DFT results

Mg2Ge5ZnO8 (P4mm), at 1 GPa by rev-vdW-DF2 -> strong-absorption edge at α = 10 × 10⁴ cm⁻¹ 2.715 eV, reflectance at 589 nm 23.14 %, index of refraction at 589 nm 2.832, optical extinction coefficient at a wavelength of 589 nm 0.230, index of refraction at 193 nm 1.920, optical extinction coefficient at a wavelength of 193 nm 1.466
tetragonal Ga3AgCa (I4mm) by SCAN+rVV10 -> DOS within ~0.2 eV of E_F 0.325 states/eV per atom
hexagonal Ga2Pu (P6/mmm) by DFT (LDA) (remark: doubtful: it relaxed to a cell whose proportions differ from the given one's by over 8%) -> DOS within ~0.2 eV of E_F 1.804 states/eV per atom, mean Fermi speed 1.746 10⁵ m/s, DOS spin polarization near E_F 69.44 %, largest local magnetic moment (spin contribution) 4.689 μB
tetragonal Ga5AuCo4 (P4/mmm) by LAK -> net magnetic moment μ 0.26 μB/atom
Lu2Ru2O7 (Fd-3m) by DFT-PBEsol (remark: doubtful) -> reflectance at 589 nm 11.31 %, index of refraction at 589 nm 2.004, optical extinction coefficient at a wavelength of 589 nm 0.117, index of refraction at 193 nm 2.372, optical extinction coefficient at a wavelength of 193 nm 1.240
GaAl2S3 (C2/m) by r2SCAN+D3(BJ) -> average electron effective mass 0.74 m₀
GeSc2S4 (C2/m) by DFT (r2SCAN) -> volume per atom 21.6 Å³/atom
monoclinic Ca4Cd2As2BiSb (Cm) by GLLB-SC -> harmonic average of the effective mass of holes over crystal directions 0.362 m₀
zinc-blende InSb (F-43m) by DFT-PBEsol -> volume per atom 34.3 Å³/atom [expt.: volume = 33.98 Å³/atom (diffraction)]
tetragonal copper cadmium germanium selenide by SOGGA -> volume per atom 22.4 Å³/atom
orthorhombic Sn2Cu3Co3 (Pmmm), uniaxial [010] strain of +2% by TM -> DOS within ~0.2 eV of E_F 0.750 states/eV per atom, DOS spin polarization near E_F -37.53 %, largest local magnetic moment (spin contribution) 1.398 μB
L12 Ni3Ti by DFT (r2SCAN) -> volume per atom 11.4 Å³/atom [expt.: Ni3Ti (P63/mmc): volume = 11.67 Å³/atom (diffraction)]
LiGaCl3Br (P1) by DFT (r2SCAN) -> computed bandgap energy 4.86 eV
tetragonal CuSr2SO6 (I4/m) by DFT (LDA) (remark: doubtful: it includes the strain energy of another functional's geometry) -> E_form -2.09 eV per atom
orthorhombic carbon dioxide (Pbcn) by rev-vdW-DF2 (remark: doubtful) -> harmonic average of the effective mass of holes over crystal directions 3.179 m₀
orthorhombic CdZnCa2Ba2 (Amm2) by PET-OMat-S (machine-learned potential) -> volume per atom 40.8 Å³/atom
monoclinic Pt5Se9Te (Cm), uniaxial [001] strain of -3.6% by DFT (LDA) -> computed bandgap energy 0.00 eV
trigonal CsGeBiBr6 (P312) by hybrid DFT (HSE06) -> E_form -1.06 eV per atom
cubic copper nitride (Pm-3m), biaxially strained by +0.8% in the (110) plane by LC-ωPBE -> computed bandgap energy 4.87 eV [expt.: unstrained Cu3N (anti-ReO3, Pm-3m): optical gap = 1.92 eV (UV-vis absorption)]
orthorhombic hafnium dichloride (Fmm2) by r2SCANh+SOC -> computed bandgap energy 1.40 eV
rhombohedral RuCo2Si2 (R3m), with the lattice vectors of Co2NiSi2 by DFT (LDA) -> DOS within ~0.2 eV of E_F 0.927 states/eV per atom, DOS spin polarization near E_F -9.68 %, largest local magnetic moment (spin contribution) 0.306 μB
orthorhombic V2Ni4Ge5 (Ibam), uniaxial [100] strain of -1% by DFT (r2SCAN) -> DOS within ~0.4 eV of E_F 0.638 states/eV per atom, strain energy per atom 0.940 meV atom⁻¹, σ_uniaxial (tensile > 0) -2.136 GPa
monoclinic C3H9ClSn (P21/m) by HLE17 -> average electron effective mass 0.84 m₀
trigonal B4N2PAs (P3m1) by MACE-MPA-0 (machine-learned potential) -> lowest optical phonon frequency at Γ (imaginary shown as negative) 121.5 1/cm